DFT results

beryllium aluminium oxide (Fd-3m) | HSE | atomic volume 8 A^3/atom [lab value: BeAl2O4 (Pnma): volume 8.14 Å³/atom (diffraction)]
CoAl2 (Fd-3m) | r²SCAN | E_f -0.4 eV per atom
dibarium ferrite (I-42m) | r2SCAN+rVV10 | energy advantage of parallel spin alignment over the best alternative arrangement -333 meV per magnetic atom
P4S5 (P21) | r2SCAN+D4 | mass density 2.13 g/cm³ | decomposition energy (negative if stable) 13 meV per atom [lab value: density 2.15 g/cm³ (single crystal, from X-ray data, X-ray Weissenberg)]
CeNi3Cd2 (R3m) | r²SCAN (remark: the magnetic order is undecided) | highest magnetic moment on any atom 0.09 Bohr magnetons | Js 0.00 T | magnitude of the spin polarization at the Fermi level 11 % | energy advantage of parallel spin alignment over the best alternative arrangement 0.1 meV per magnetic atom
NaMnVO4 (P-1) | r2SCAN+U | mass density 3.52 g/cm³ | decomposition energy (negative if stable) 33 meV per atom
SrMn2O4 (Ama2) | PBE+U | mass density 5.02 g/cm³
Cs2NaPbF6 (Fm-3m) | r²SCAN | mass density 5.36 g/cm³ | decomposition energy (negative if stable) 23 meV per atom | cohesive energy 3.78 eV per atom